- LuYO4 in Cm: MACE-MPA-0 (machine-learned potential) volume 13 Å³/atom
- rutile PbO2: N12 volume 14 Å³/atom; vs observed: volume = 13.88 Å³/atom (diffraction)
- hexagonal SrNiO3 in P6_3/mmc, hexagonal: PET-MAD-S 1.6 (machine-learned potential) volume 12 Å³/atom
- Co1 Fe2 in Fmmm, orthorhombic: EAM (force field) volume 11 Å³/atom